Computed values

formula, space group, system, method, remark, computed electronic band gap [eV], lab value
AlCu6Mo, P4/mmm, in the unit cell of MoNi6Al, r2SCAN+rVV10, -, 0.0, -
PbSiN2, I-42d, -, B3PW91, -, 1.4, -
Al3BNP3, Cm, at 6 GPa, HSE06, -, 0.7, -
HfSnS2Se2, P3m1, in the unit cell of SnPtS2Se2, HSE06, -, 1.2, -
Mg2Sc3Ag, P4/mmm, -, MS0, -, 0.0, -
ordered LaTa0.5Nb1.5Co2, C222, -, HSEsol+SOC, -, 0.0, -
SnAlLa, P-6m2, -, PBEsol, -, 0.0, -
CuAcF6, C2/m, external pressure of 5 GPa, PBEsol, -, 0.9, -
Nb4Al3, P6/mmm, -, PBEsol, -, 0.0, -
SnNi3Ca2, R-3m, -, HISS+SOC, -, 0.0, -
TaTe4, P4/mcc, -, LDA (VWN), -, 0.0, "band gap = 0 eV (metallic, no gap)"
Ti2Ca3O7, I4/mmm, -, vdW-DF-C09, -, 1.9, "Ti2Ca3O7 (Cmc21): band gap = 3.94 eV (single crystal, 300 K, optical absorption)"
Ge3C, P3m1, -, GFN1-xTB (tight binding), -, 0.0, -
orthorhombic SnS, Pnma, -, GW (G0W0 from HSE06), doubtful: the result may owe much to the strain of another method's geometry, 1.4, "band gap = 1.08 eV (orthorhombic, single crystal, 300 K, indirect, optical absorption)"
ZrW3B4, Pmm2, -, HSE06, -, 0.0, -
ZnCaP, C2/m, "ε_[010] = +2%, uniaxial", HSE06, -, 1.1, -
Cd4Zn2SeTe5, P3m1, -, HSE06, -, 1.4, -
Zn3Hg3SeTe5, Pmm2, -, HSE06, -, 0.8, -
ordered W0.5Mo0.5Rh, I4/mmm, -, HSE06, -, 0.0, -
CuAu-ordered AlCuSe2, -, "ε_[110] = +0.8%, uniaxial", GW (G0W0 from HSE06), -, 2.3, "unstrained AlCuSe2 (chalcopyrite, I-42d): band gap = 2.71 eV"
HfMoS3Te, P3m1, at 2 GPa, HSE06+D3(BJ), -, 0.0, -
MgYAu2Cd2, P-3m1, -, HSE06, -, 0.0, -
ZnNbTi, Imm2, in the unit cell of TiNbAl, HSE06, -, 0.0, -
tetragonal VLaO4, -, external pressure of 3 GPa, DD-r2SCANH+SOC, -, 5.6, "VLaO4 (monoclinic monazite, P21/c) at ambient pressure: band gap = 3.5 eV (powder)"
B2NP, Pmn21, -, r2SCAN, -, 0.6, -
Mg2BaAs2O8, R-3, -, DD-RSH-CAM+SOC, -, 8.1, -
ordered In0.25Ga0.25Al0.5Sb, P-4m2, -, HSE06, -, 1.1, -
AuPdSb2, P-3m1, -, HSE06, -, 0.0, -
Ge3Se4O2, P1, -, HSE06, -, 2.2, -
BaSO4, I41/amd, -, LDA, -, 5.5, -
MgSiPSb, I212121, -, evGW@r2SCAN, -, 1.5, -
ThNF, R-3m, (0001)-plane biaxial strain: +2.25%, r2SCAN, -, 2.6, unstrained ThNF (R-3m): band gap = 3.0 eV (approximate experimental value)